Calculated properties

- Pb2HfSnO6 (P4/mmm), at 8 GPa: DFT-PBEsol cell parameter a 4.045 Å, unit cell dimension c 8.024 Å, calculated density 10.21 g/cm3, average nearest-neighbor distance 2.176 Å, shortest bond length from Hf to its first coordination sphere 2.018 Å, distance from Hf to its farthest first-shell neighbor 2.023 Å
- KBSe2 (Cm), at 5 GPa: DFT-PBEsol electronic DOS in a window of about ±0.2 eV centered on the Fermi energy 0.349 states/eV per atom, average Fermi velocity 3.917 10⁵ m/s
- PbZrO3 (Pm-3m): DFT (LDA) electron band mass 0.27 m_0
- BaPdS2 (Imma, #74): DFT-PBEsol V/N 21.8 Å³ per atom
- LaLuY2O6 (P3m1, #156): DFT-PBE cell parameter a 3.718 Å, unit cell dimension c 11.86 Å, calculated density 6.877 g/cm3, average nearest-neighbor distance 2.305 Å
- Al2PAs (Pmn21, #31), under biaxial strain of +1.6% in the (001) plane, other dimensions fixed: DFT (LDA) calculated energy gap 1.53 eV
- InTe (P-6m2, #187): GW (G₀W₀@PBE) calculated energy gap 0.70 eV; vs experiment: InTe (I4/mcm): band gap 0.22 eV (polycrystal, optical absorption)
- TaNb3As2N2 (Cm, #8): DFT-PBEsol V/N 13.8 Å³ per atom
- DyGd2Pt (Pnma, #62): PBE+U V/N 28.5 Å³ per atom
- TiGe3O8 (C2/m, #12): rigid-ion Morse (force field) V/N 9.7 Å³ per atom
- TaMo3Se8 (Imm2): PBE+D3(BJ) (remark: doubtful) electronic DOS in a window of about ±0.4 eV centered on the Fermi energy 0.271 states/eV per atom
- SrAl2Si2 (P-3m1, #164): DFT-PBEsol electronic DOS in a window of about ±0.2 eV centered on the Fermi energy 0.151 states/eV per atom
- AlNbO4 (P-4m2, #115): DFT-PBE (remark: doubtful) electron band mass 0.72 m_0
- Ge2SSe (Pmc21, #26): rVV10 polycrystalline shear modulus in the Voigt-Reuss-Hill approximation 16.39 GPa, modulus of elasticity (Hill average) 41.36 GPa, VRH Poisson's ratio 0.262
- In3Ag5O4 (C2/m, #12), under 3 GPa: PET-OMat-S (machine-learned potential) V/N 18.9 Å³ per atom
- MoReSn2S8 (P3m1, #156): DFT (LDA) (remark: doubtful: it includes the strain energy of another functional's geometry) formation enthalpy -0.42 eV atom⁻¹
- InSb (P4/nmm, #129): rev-vdW-DF2 (remark: doubtful) electronic DOS in a window of about ±0.2 eV centered on the Fermi energy 0.497 states/eV per atom, average Fermi velocity 7.743 10⁵ m/s
- Nb2AsP (Imm2, #44), biaxial ε_∥ = -2.25%, (001) plane: revTPSS electronic DOS in a window of about ±0.2 eV centered on the Fermi energy 0.176 states/eV per atom
- YAl3N4 (P3m1, #156): DFT-PBEsol static dielectric constant 11.0
- CdZnS2 (P-4m2, #115): DFT (r2SCAN) (remark: without LO-TO splitting) highest optical phonon frequency at Γ 308 1/cm
- BeCo2Ge (Fm-3m): DFT-PBEsol calculated density 8.273 g/cm3, average nearest-neighbor distance 2.352 Å, cell parameter a 5.431 Å, mean distance between the beryllium site and the 8 closest atoms 2.352 Å; vs experiment: a = 5.46 Å (MnCu2Al type (L2_1))
- HfGeW2O10 (Pmm2, #25), biaxial ε_∥ = -2%, (001) plane: DFT-PBEsol mean in-plane stress (negative in compression) -9.380 GPa
- TaSSe (P63mc): PBE+D3(BJ) calculated density 8.007 g/cm3, average nearest-neighbor distance 2.509 Å, cell parameter a 3.362 Å, unit cell dimension c 12.37 Å, mean distance between the tantalum site and the 6 closest atoms 2.532 Å
- cubic perovskite BaMoO3 (Pm-3m), at 2 GPa: DFT-PBEsol cell parameter a 3.998 Å, calculated density 7.309 g/cm3, average nearest-neighbor distance 2.165 Å, shortest bond length from Ba to its first coordination sphere 2.827 Å, distance from Ba to its farthest first-shell neighbor 2.827 Å, volume change -0.986 %; vs experiment: BaMoO3 (cubic perovskite, Pm-3m) at ambient pressure: a = 4.04 Å, density 7.08 g/cm³ (theoretical density)
- AuCu3-type YIn3 (Pm-3m): vdW-DF-cx formation enthalpy -0.48 eV atom⁻¹
- SrSnZr2O6 (Pmm2): SevenNet-l3i5 (machine-learned potential) V/N 15.1 Å³ per atom
- rorisite (CaFCl) (P4/nmm): PET-MAD-S 1.6 (machine-learned potential) formation enthalpy -3.54 eV atom⁻¹
- In3GaN3As (Amm2, #38): DFT-PBEsol formation enthalpy -0.02 eV atom⁻¹
- LaYGa2O6 (P3m1, #156): hybrid DFT (HSE06) calculated energy gap 2.47 eV
- CdCrNiO4 (Cmcm, #63): PBE+U largest on-site spin moment 2.000 μ_B
- MgCdZnO3 (Cm, #8), under 12 GPa: DFT-PBEsol cell parameter a 10.84 Å, lattice constant b 3.234 Å, unit cell dimension c 4.564 Å, calculated density 5.715 g/cm3, average nearest-neighbor distance 1.950 Å, shortest bond length from Mg to its first coordination sphere 1.908 Å
- CuO, 2D slab: DFT (LDA) E_vac − E_F 5.59 eV